Simulation summary

| Crystal | Symmetry | experimental value | Method | Remark | Heat of formation [eV/atom] |
|---|---|---|---|---|---|
| cubic zirconium(IV) oxide | Fm3̄m | ZrO2 (phase not stated): formation enthalpy -258.2 kcal/mol (298 K) | DFT (PBEsol) | - | -3.52 |
| TaWS₄ | Cm | - | optB86b-vdW | doubtful: it includes the strain energy of another functional's geometry | -1.09 |
| Rb2YTe2F | Cmmm | - | PET-MAD-S 1.6 (machine-learned potential) | - | -1.85 |
| YSc₂InN₄ | P2/m | - | r2SCAN+D3(BJ) | - | -1.60 |
| GeSb₂O₆ | R3 | - | SevenNet-l3i5 (machine-learned potential) | - | -1.20 |
| TiMg | P-6m2 | - | DFT (LDA) | - | 0.22 |
| ordered Sn₀.₅Si₀.₅O₂ | Pmn2₁ | - | DFT (r2SCAN) | - | -2.26 |
| MoFeP2 | P-3m1 | - | DFT (PBE) | - | -0.54 |
| InAlTe₃ | P6₃/mmc | - | DFT (PBEsol) | - | -0.16 |
| ordered Ta₀.₂₅Nb₀.₇₅As₀.₅P₀.₅ | Cm | - | r2SCAN+rVV10 | doubtful: it includes the strain energy of another functional's geometry | -0.94 |
| In₅GaPAs₅ | P3m1 | - | DFT (r2SCAN) | - | -0.37 |
| MgGeO₂ | P4/nmm | - | WC | doubtful: it includes the strain energy of another functional's geometry | -1.66 |
| BiVSi2S2 | P4mm | - | SevenNet-l3i5 (machine-learned potential) | - | -0.12 |
| ordered BiAl₀.₅Ga₀.₅O₃ | R3 | - | MACE-MPA-0 (machine-learned potential) | - | -1.94 |
| PbSrTi₂O₆ | P6̄m2 | - | DFT (r2SCAN) | - | -2.76 |
| ordered W₀.₅Mo₀.₅Se₀.₇₅Te₁.₂₅ | P3m1 | - | rev-vdW-DF2 | - | -0.29 |
| TaWSe4 | P2/m | - | DFT (LDA) | - | -0.53 |
| Co₃Pd₂Ni₂ | R3m | - | MACE-MPA-0 (machine-learned potential) | - | 0.08 |
| Ba₂AuSbTe₄ | Pmmm | - | DFT (r2SCAN) | - | -0.82 |
| TaHfSi₂ | P2₁/m | - | PET-MAD-S 1.6 (machine-learned potential) | - | -0.68 |
| TaCu | P4/nmm | - | DFT (LDA) | doubtful: it includes the strain energy of another functional's geometry | 0.16 |
| Lu₂ScAlO₆ | I4/m | - | revPBE | doubtful: it includes the strain energy of another functional's geometry | -3.09 |
| alpha-quartz silicon(IV) oxide | P3₂21 | formation enthalpy -3.146 eV/atom (298.15 K, CODATA key value) | DFT (PBE) | - | -2.80 |
| SnHfSi2O8 | Pmmm | - | DFT (LDA) | - | -2.93 |